DFT results

Calculations on HgCd2Te3 in Cc with G0W0 from r2SCAN yield a calculated fundamental band gap from G₀W₀ of 1.05 eV.
With G0W0 from r2SCAN, we obtain for Zn4TeSe2S in I-42m a calculated fundamental band gap from G₀W₀ of 2.73 eV.
With G0W0 from r2SCAN, we obtain for MgAl2SiN4 in Pmn2_1 a calculated fundamental band gap from G₀W₀ of 6.44 eV.
Calculations on NaGa(SO4)2 in C2/m with G0W0 from r2SCAN yield a calculated fundamental band gap from G₀W₀ of 8.43 eV.
Calculations on AgC6O2N2H5S in P21/c with G0W0 from r2SCAN yield a calculated fundamental band gap from G₀W₀ of 4.55 eV.
With G0W0 from r2SCAN, we obtain for Nb3SeI3Br4 in P3m1 a calculated fundamental band gap from G₀W₀ of 1.43 eV.
Calculations on Sr2TiO4 in Pbam (atoms: as cut) with G0W0 from r2SCAN yield a calculated fundamental band gap from G₀W₀ of 4.73 eV. When Sr2TiO4 (K2MgF4-type layered perovskite, I4/mmm) is measured, the band gap is 3.46 eV (powder, diffuse reflectance spectroscopy).
With G0W0 from r2SCAN, we obtain for HgTl2O in R3m a calculated fundamental band gap from G₀W₀ of 0.78 eV.
Calculations on Bi2AsS2 in C2/m with G0W0 from r2SCAN yield a calculated fundamental band gap from G₀W₀ of 0.73 eV.
With G0W0 from r2SCAN, we obtain for ordered InTe0.5S0.5 in P3m1 a calculated fundamental band gap from G₀W₀ of 1.57 eV.
With G0W0 from r2SCAN, we obtain for K2AsP2 in Fmmm a calculated fundamental band gap from G₀W₀ of 1.70 eV.
With G0W0 from r2SCAN, we obtain for HP-Bi2O3 in P31c a calculated fundamental band gap from G₀W₀ of 2.75 eV. Experimentally, Bi2O3 (tetragonal) has a band gap of 2.78 eV.
Calculations on BiTa2O6F in Imma with G0W0 from r2SCAN yield a calculated fundamental band gap from G₀W₀ of 4.06 eV.
Calculations on zinc-blende ZnS in F-43m with G0W0 from r2SCAN yield a calculated fundamental band gap from G₀W₀ of 3.78 eV. When it is measured, the band gap is 3.68 eV (zinc blende, direct, bulk).
With G0W0 from r2SCAN, we obtain for HfSiTe4 in Cmc21 a calculated fundamental band gap from G₀W₀ of 0.84 eV.
Calculations on NaAl(SO4)2 in C2/m with G0W0 from r2SCAN yield a calculated fundamental band gap from G₀W₀ of 9.88 eV.
Calculations on cubic HfW2O8 with G0W0 from r2SCAN yield a calculated fundamental band gap from G₀W₀ of 6.33 eV.
With G0W0 from r2SCAN, we obtain for Ca6TiO8 in Fm-3m a calculated fundamental band gap from G₀W₀ of 6.07 eV.
With G0W0 from r2SCAN, we obtain for Ca2GeO4 in Pbam a calculated fundamental band gap from G₀W₀ of 5.35 eV.
Calculations on ordered Sc0.5In0.5N in Pmma with G0W0 from r2SCAN yield a calculated fundamental band gap from G₀W₀ of 1.87 eV.
With G0W0 from r2SCAN, we obtain for BaSr2MgSi2O8 in P-3m1 a calculated fundamental band gap from G₀W₀ of 7.93 eV.
Calculations on TaOI2 in C2/m with G0W0 from r2SCAN yield a calculated fundamental band gap from G₀W₀ of 1.81 eV.
With G0W0 from r2SCAN, we obtain for Y6TeO12 in R-3 a calculated fundamental band gap from G₀W₀ of 5.49 eV.
Calculations on AgZn3GaS5 in P1 with G0W0 from r2SCAN yield a calculated fundamental band gap from G₀W₀ of 3.10 eV.